Computed values

Formula  Symmetry  Case  experiment  Functional  Remark  Result
rhombohedral Sc₃CrO₆  R3̄, no. 148  -  -  HSE06+D3  -  cell volume per atom 11.1 A^3/atom
monoclinic CuMnO₂  C2/m, no. 12  -  -  vdW-DF3-opt2  -  E_f -1.35 eV per atom
GaP  -  -  smallest direct gap = 2.78 eV (zincblende, 300 K)  RPBE  -  calculated direct band gap 1.49 eV
Gd-211 (BaGd₂CuO₅)  -  -  a = 12.321, b = 5.724, c = 7.226 Å (diffraction, on the paper's own axes)  PBE0  -  unit cell dimension a 12.284 Å; length of lattice vector b 5.714 Å; c-axis length 7.254 Å
orthorhombic La₃CuO₂S₃  Pnma, no. 62  -  volume = 19.20 Å³/atom (diffraction)  RPBE  -  cell volume per atom 20.1 A^3/atom
PbFeO(BO3)  Pnma  -  -  r2SCANh  -  elastic stiffness constant C33 120 GPa; elastic stiffness constant C44 72.7 GPa; elastic stiffness constant C66 49.5 GPa
Ba2YbTaO6  Fm-3m  -  volume = 14.77 Å³/atom (diffraction)  revPBE  -  cell volume per atom 15.5 A^3/atom
spinel LiTi2O4  Fd-3m  -  -  vdW-DF-cx  -  E_f -2.98 eV per atom
MgCu2-type CaAl₂  -  -  formation enthalpy = -100 kJ/mol  OFR2  -  E_f -0.35 eV per atom
Be3Al2Si6O18  P6/mcc  -  -  DFT-HSE06  -  ε_inf 2.39
livingstonite (HgSb₄S₈)  -  at the r2SCAN+D4 geometry  -  DFT-r2SCAN  of the electrons alone, at long wavelengths  real part of the refractive index 3.15; Δn 0.626
cubic Er₃Al₅O₁₂  Ia3̄d, no. 230  -  a = 11.983 Å (295 K, diffraction)  RPBE  -  unit cell dimension a 12.150 Å
CdI2-type TiCl₂  P3̄m1, no. 164  -  -  BEEF-vdW  -  spin moment at the Ti site 1.42 μ_B
C16 CuAl₂  -  -  shear modulus = 41.4 GPa (4.2 K, ultrasonic pulse-echo), Young's modulus = 110 GPa, Poisson's ratio = 0.34  HSEsol  -  isotropic modulus of rigidity 37.9 GPa; isotropic modulus of elasticity E 102 GPa; ν (polycrystalline) 0.345; elastic stiffness constant C11 206 GPa; elastic stiffness constant C12 62.1 GPa; elastic stiffness constant C13 58.4 GPa
cubic Fe₂GeO₄  Fd3̄m, no. 227  -  -  AM05  -  net spin moment 1.14 μB per atom
tetragonal Rb₂Cu₂TiS₄  P4₂/mcm, no. 132  -  a = 5.605, c = 13.154 Å (153 K, X-ray diffraction)  rev-vdW-DF2  -  unit cell dimension a 5.576 Å; c-axis length 13.149 Å
orthorhombic GdNi  Cmcm, no. 63  -  volume = 20.66 Å³/atom (diffraction)  r2SCANh  -  cell volume per atom 20.4 A^3/atom
tetragonal CsInCl₃  I4/m, no. 87  -  -  DFT-r2SCAN  -  unit cell dimension a 17.081 Å; c-axis length 11.098 Å
LiI  Fm-3m  -  shear modulus = 10.89 GPa (rock salt, single crystal, 295 K, Hill average of single-crystal constants, ultrasonic pulse), Young's modulus = 27.45 GPa (NaCl structure, polycrystal, 298 K, Voigt-Reuss-Hill average of single-crystal constants, from single-crystal elastic constants), Poisson's ratio = 0.262 (NaCl structure, polycrystal, 298 K, Voigt-Reuss-Hill average of single-crystal constants, from single-crystal elastic constants), C11 = 28.5 GPa (single crystal, 298 K), C12 = 14.21 GPa (NaCl type, single crystal, 295 K)  DFT-PBE  -  isotropic modulus of rigidity 12.4 GPa; isotropic modulus of elasticity E 30.8 GPa; ν (polycrystalline) 0.241; elastic stiffness constant C11 33.2 GPa; elastic stiffness constant C12 13.2 GPa; elastic stiffness constant C13 13.2 GPa
monoclinic ZnWO₄  -  -  a = 4.698, b = 5.722, c = 4.928 Å (powder XRD, on the paper's own axes)  PBE+U  -  unit cell dimension a 4.737 Å; length of lattice vector b 5.807 Å; c-axis length 4.976 Å; crystallographic angle β 91.03 deg
tetragonal CsPb2Br5  I4/mcm  -  -  r2SCAN+D4  -  isotropic modulus of rigidity 9.96 GPa; isotropic modulus of elasticity E 24.9 GPa; ν (polycrystalline) 0.248; elastic stiffness constant C11 34.9 GPa; elastic stiffness constant C12 20.8 GPa; elastic stiffness constant C13 8.7 GPa
rocksalt TmAs  -  -  -  r2SCAN0  4f levels left out  calculated Eg 0.00 eV
corundum-type Mg₄Ta₂O₉  -  -  a = 5.161, c = 14.043 Å  DFT-r2SCAN  -  unit cell dimension a 5.155 Å; c-axis length 14.029 Å
potassium red bronze (KMo₃O₉)  -  -  -  DFT-r2SCAN  -  calculated direct band gap 0.77 eV
cubic Laves phase ZrCr₂  -  -  -  vdW-DF-cx  -  isotropic modulus of rigidity 54.7 GPa; isotropic modulus of elasticity E 150 GPa; ν (polycrystalline) 0.370; elastic stiffness constant C11 261 GPa; elastic stiffness constant C12 158 GPa; elastic stiffness constant C13 158 GPa
cubic FeCr₂O₄  Fd3̄m, no. 227  -  FeCr2O4 (Fddd): band gap = 2.5 eV (single crystal, 10 K, optical conductivity onset from reflectivity)  r2SCANh  -  calculated Eg 2.22 eV
rhombohedral Cr₂(SO₄)₃  R3̄, no. 148  -  volume = 12.30 Å³/atom (diffraction)  r2SCAN+U  -  cell volume per atom 12.4 A^3/atom
NaBrO3  P213  -  optical gap = 4.85 eV (single crystal, fundamental absorption, indirect transitions, optical absorption)  HSE06+D3  -  calculated Eg 6.53 eV
orthorhombic BaEr₂CuO₅  Pnma, no. 62  -  -  HSEsol  in its own antiferromagnetic order; 4f moments left out  net spin moment 0.00 μB per atom
Ni3TeO6  R3  -  band gap = 2.6 eV (single crystal, optical transmittance)  DFT-HSE06  -  calculated Eg 3.53 eV
cubic ZnCr₂Se₄  Fd3̄m, no. 227  -  -  OFR2  -  E_f -0.72 eV per atom
Ti₂AlC MAX phase  P6₃/mmc, no. 194  -  a = 3.06, c = 13.62 Å (H phase, Cr2AlC type)  revPBE+D3  -  unit cell dimension a 3.010 Å; c-axis length 13.479 Å